{"compound": "RhPt2Cu5", "space_group": "I4/mmm", "method": "r2SCAN meta-GGA", "D(E) averaged from about 0.4 eV below to about 0.4 eV above E_F [states/eV per atom]": 0.784}
{"compound": "W₃Ta₂MoAl₂", "space_group": "#6", "method": "HSE06 hybrid DFT", "calculated band-gap energy [eV]": 0.00}
{"compound": "Nb₃Cu", "space_group": "#129", "system": "neutral point defect V_Cu, 32-atom cell, Cu-rich", "method": "PET-OMat-S (machine-learned potential)", "defect formation enthalpy ΔH_f [eV]": 1.45}
{"compound": "Pd₂AgSn", "space_group": "#225", "system": "point defect Ni_Pd, 12.5% Ni", "method": "DFT (PBEsol)", "D(E) averaged from about 0.4 eV below to about 0.4 eV above E_F [states/eV per atom]": 0.426}
{"compound": "L10 CoPt", "system": "point defect Ta_Co, 1 in 16", "method": "PBEsol+DMFT", "largest long-lived d-shell local moment in the paramagnetic state [Bohr magnetons]": 1.441, "largest equal-time local magnetic moment of any d shell [Bohr magnetons]": 1.828}
{"compound": "MnIr₃Al₂ (101̄0)", "space_group": "#164", "system": "11.0 Å film", "method": "r2SCAN meta-GGA", "E_vac − E_F [eV]": 4.73}
{"compound": "Al₂C", "space_group": "#164", "method": "HSE06 hybrid DFT", "calculated band-gap energy [eV]": 0.00}
{"compound": "TaPd₃ (100)", "space_group": "#59", "system": "9.1 Å film", "method": "r2SCAN meta-GGA", "D(E) averaged from about 0.2 eV below to about 0.2 eV above E_F [states/eV per atom]": 0.666}
{"compound": "Sr₂BeP₂", "space_group": "#36", "method": "r2SCAN meta-GGA", "heat of formation [eV/atom]": -1.07}
{"compound": "Cd₄SnS₅", "space_group": "#139", "system": "neutral point defect V_Cd (site 1 of 2), 50-atom cell, from the pure elements", "method": "DFT (PBEsol)", "defect formation enthalpy ΔH_f [eV]": 0.63}
{"compound": "BeTlCl₃ (110)", "space_group": "#12", "system": "13.6 Å film", "method": "vdW-DF2", "E_vac − E_VBM [eV]": 7.27}
{"compound": "Hf₄SbAs₂P", "space_group": "#187", "system": "point defect Bi_Sb, 1 in 4", "method": "mBEEF", "substitution energy E_sub [eV]": 0.74}
{"compound": "Pb3CdSeTe3", "space_group": "Amm2", "system": "(010) surface, 13.2 Å film", "method": "r2SCAN meta-GGA", "E_vac − E_VBM [eV]": 4.79}
{"compound": "SrPtO3", "space_group": "Cmcm", "method": "MACE-MPA-0 (machine-learned potential)", "remark": "without LO-TO splitting", "top zone-centre optical mode [cm⁻¹]": 531}
{"compound": "V₁₁Mo", "space_group": "#71", "method": "DFT (PBEsol)", "bulk modulus K [GPa]": 204}
{"compound": "η2-AlCu", "space_group": "#12", "system": "point defect Pd_Cu (site 2 of 3), 1 in 15", "method": "r2SCAN meta-GGA", "D(E) averaged from about 0.4 eV below to about 0.4 eV above E_F [states/eV per atom]": 0.192}
{"compound": "ScInAl₂N₄", "space_group": "#156", "system": "neutral point defect Liᵢ, 32-atom cell", "method": "TPSS", "remark": "doubtful", "total spin magnetic moment of the cell [Bohr magnetons]": 0.107, "largest atomic spin magnetic moment [Bohr magnetons]": 0.017}
{"compound": "YbNi₂P₂ (100)", "space_group": "#139", "system": "11.5 Å film", "method": "HISS", "E_vac − E_F [eV]": 4.07}
{"compound": "Zr₄Ir₄Fe₃Co", "space_group": "#10", "method": "DFT (PBEsol)", "D(E) averaged from about 0.4 eV below to about 0.4 eV above E_F [states/eV per atom]": 1.065, "spin polarization ratio near the Fermi energy [%]": -12.90, "largest atomic spin magnetic moment [Bohr magnetons]": 1.901, "ΔH_mix relative to ZrIrCo (Imma) and ZrIrFe (Imma) [meV atom⁻¹]": 1.771}
{"compound": "SnGe₄ (110)", "space_group": "#88", "system": "9.8 Å film, hydrogen-capped", "method": "r2SCAN meta-GGA", "CBM depth below vacuum [eV]": 3.40}
{"compound": "Co₃Si", "space_group": "#59", "method": "PBEsol+DMFT", "largest long-lived d-shell local moment in the paramagnetic state [Bohr magnetons]": 0.441, "largest equal-time local magnetic moment of any d shell [Bohr magnetons]": 1.469, "quasiparticle mass renormalization": 1.723}
{"compound": "Fe₆CoPt", "space_group": "#47", "system": "point defect Ni_Co, 1 in 4", "method": "r2SCAN meta-GGA", "substitution energy E_sub [eV]": 0.44}
{"compound": "enargite-type Cu₃PSe₄", "method": "HSE06 hybrid DFT", "calculated widest DOS gap near the Fermi level E_F [eV]": 1.085, "calculated energy gap between occupied and unoccupied states [eV]": 1.085, "measured": "band gap 1.35 eV (optical band gap)"}
{"compound": "Mg3BN3", "space_group": "P63/mmc", "system": "Se substituting for B, 1 in 8", "method": "DFT-LDA", "total spin magnetic moment of the cell [Bohr magnetons]": 1, "largest atomic spin magnetic moment [Bohr magnetons]": 0.396}